First-principles data

compound  symmetry  case  functional  remark  result  measured
livingstonite (HgSb₄S₈)  -  using the r2SCAN-rVV10 relaxed structure  G0W0@r²SCAN  -  theoretical E_gap 1.76 eV  band gap = 1.6 eV (295 K, p-type)
beta-Ga₂O₃  C2/m  -  rVV10  -  single-crystal elastic constant C33 300 GPa; single-crystal elastic constant C44 44.0 GPa; single-crystal elastic constant C66 86.2 GPa  -
Mn₃Sn  P6₃/mmc  -  HSEsol  -  V/N 17.6 Å³ per atom  volume = 15.77 Å³/atom (diffraction)
Bi₂MnTe₄  R3̄m  -  revPBE  it relaxed far from the starting structure; from a calculation that gave no moduli  single-crystal elastic constant C11 39.9 GPa; single-crystal elastic constant C12 11.5 GPa; single-crystal elastic constant C13 0.1 GPa; single-crystal elastic constant C33 0.5 GPa; single-crystal elastic constant C44 0.1 GPa; single-crystal elastic constant C66 14.2 GPa  -
orthorhombic PtGe  -  -  MACE-MPA-0 (a learned potential that was trained on PBE), at its own relaxed structure and not DFT's  -  V/N 16.8 Å³ per atom  volume = 16.14 Å³/atom (diffraction)
PbTaSe₂  P6̄m2  -  r²SCANh  -  net magnetic moment μ 0.05 μB/atom  -
HoN  Fm3̄m  structure from r2SCAN relaxation  r²SCAN with independent particles and HSE06's gap, where absorption reaches 1 per μm  by direct transitions alone, 0.46 eV above the indirect gap; 4f levels left out  theoretical optical band gap energy 1.36 eV  HoN (Fm-3m): smallest direct gap = 1.48 eV (film, optical spectroscopy)
Ti₂InC MAX phase  -  -  HSE06+D3  without LO-TO splitting  top zone-centre optical mode 687 cm-1  -
HgF  I4/mmm  -  rev-vdW-DF2  -  unit-cell parameter a 3.727 angstrom; unit-cell parameter c 10.964 angstrom  a = 3.66, c = 10.9 Å (calomel type (D3_1))
monoclinic WO₂  -  -  rVV10  -  V/N 11.6 Å³ per atom  volume = 11.09 Å³/atom (diffraction)
tetragonal KCuF₃  I4/mcm  -  PBE+D3  in its own antiferromagnetic order  net magnetic moment μ 0.00 μB/atom  -
beta-RuP4  P-1  -  HSEsol  -  theoretical smallest direct gap 2.15 eV  band gap = 0.64 eV (h, triclinic, powder, 400 to 550 K, thermal gap, twice the resistivity activation energy, resistivity vs temperature)
CsCl-type ScRh  -  -  r²SCAN+rVV10  -  energy required to separate the solid into free neutral atoms 6.08 eV/atom  -
wurtzite GaN  P6₃mc  -  revTPSS  without LO-TO splitting  top zone-centre optical mode 669 cm-1  highest zone-centre phonon = 692 cm⁻¹ (300 K, inelastic x-ray scattering)
Ba₃NiSb₂O₉  P6₃mc  -  HSEsol  -  theoretical E_gap 2.58 eV  -
B4C  Cm  -  BLYP  -  unit-cell parameter a 8.816 angstrom; unit cell dimension b 5.641 angstrom; unit-cell parameter c 5.093 angstrom; lattice parameter β 118.94 °  -
B1 CaSe  -  -  LAK  -  unit-cell parameter a 5.975 angstrom  a = 5.91 Å (host lattice for dilute Eu2+ doping)
CaTaO₂N  Pmc2₁  structure from r2SCAN relaxation  an optimally tuned hybrid with spin-orbit coupling  -  theoretical E_gap 2.80 eV  CaTaO2N (perovskite, Pnma): optical gap = 2.4 eV (powder, 298 K, diffuse reflectance onset)
rock-salt SnTe  Fm-3m  on the r2SCAN structure  r²SCANh  -  theoretical smallest direct gap 0.40 eV  band gap = 0.18 eV (rock salt)
CsOH  Cmc2₁  -  DFT (PBEsol)  -  formation energy per atom -1.36 eV/atom  CsOH (Cmcm): formation enthalpy = -406.5 kJ/mol (298 K)
Cs2AgVS4  Fddd  -  optB88-vdW  -  unit-cell parameter a 5.840 angstrom; unit cell dimension b 13.949 angstrom; unit-cell parameter c 23.994 angstrom  a = 5.846, b = 13.943, c = 24.241 Å (on the paper's own axes)
InI  Cmcm  -  B3LYP  it relaxed far from the starting structure  V/N 71.2 Å³ per atom  volume = 37.35 Å³/atom (diffraction)
La₂Hf₂O₇ pyrochlore  -  -  optB86b-vdW  -  formation energy per atom -3.75 eV/atom  -
GaV₄S₈  F4̄3m  -  r²SCANh  -  theoretical smallest direct gap 1.11 eV  band gap = 0.26 eV (cubic lacunar spinel, single crystal, 300 K, infrared reflectivity)
CdCl2-type NiI₂  -  -  vdW-DF2  -  formation energy per atom -0.18 eV/atom  formation enthalpy = -23 kcal/mol (CdCl2 type, 298 K)
CaTi2O4-type MgCr₂O₄  -  -  SCAN  -  G_iso 108 GPa; effective isotropic Young modulus Y 275 GPa; ν_iso 0.280; single-crystal elastic constant C11 402 GPa; single-crystal elastic constant C12 126 GPa; single-crystal elastic constant C13 76.8 GPa  -
3C-GaP  -  -  optB86b-vdW  -  single-crystal elastic constant C33 128 GPa; single-crystal elastic constant C44 65.0 GPa; single-crystal elastic constant C66 65.0 GPa  C44 = 70.47 GPa (single crystal, 300 K)
alpha-CoI₂  -  -  optB88-vdW  in its own antiferromagnetic order  net magnetic moment μ 0.00 μB/atom  -
BaMn₂As₂  I4/mmm  -  SCAN  -  formation energy per atom -0.93 eV/atom  -
BaMgF₄  Cmc2₁  -  r²SCAN+D3  -  single-crystal elastic constant C33 103 GPa; single-crystal elastic constant C44 25.6 GPa; single-crystal elastic constant C66 33.9 GPa  -
monoclinic Ba₂TiO₄  -  -  r²SCAN+rVV10  -  formation energy per atom -3.34 eV/atom  formation enthalpy = -2243 kJ/mol
scheelite LiGdF₄  -  -  revPBE+D3  in its own antiferromagnetic order  net magnetic moment μ 0.00 μB/atom  -